| Compound | Space group | Case | Method | Remark | Result | experimental value |
|---|---|---|---|---|---|---|
| Ca2GeO4 | P21/c | - | rigid-ion Morse (force field) | - | volume per atom 14.5 Å3/atom | Ca2GeO4 (Pnma): volume 14.46 Å³/atom (295 K, diffraction) |
| Cd3HgS2Se2 | P3m1, No. 156 | lattice parameters set to HgZn3S2Se2 values | HSE06@PBE | - | computed band-gap energy 1.43 eV | - |
| TiNi4SiO8 | F-43m, No. 216 | lattice parameters set to Ni4TiGeO8 values | PBEsol | - | max. atomic spin moment ms 1.521 μ_B | - |
| KNaNiF4 | Fmm2 | - | LDA | - | max. atomic spin moment ms 1.523 μ_B | - |
| Zr2SrPbO6 | Fm-3m, No. 225 | - | PBEsol | - | lowest zone-centre optic mode frequency (negative when imaginary) -176.4 cm^-1 | - |
| ZrHfPb2O6 | I4/m, No. 87 | - | PBEsol | - | electron band mass 0.30 m₀ | - |
| Pd4GeSi | C2/m | - | PET-OMat-S (machine-learned potential) | doubtful; without LO-TO splitting | highest phonon wavenumber at q = 0 (without LO–TO splitting) 326 cm^-1 | - |
| Sn5Si3 | P-43m, No. 215 | - | PBE | doubtful; without LO-TO splitting | highest phonon wavenumber at q = 0 (without LO–TO splitting) 313 cm^-1 | - |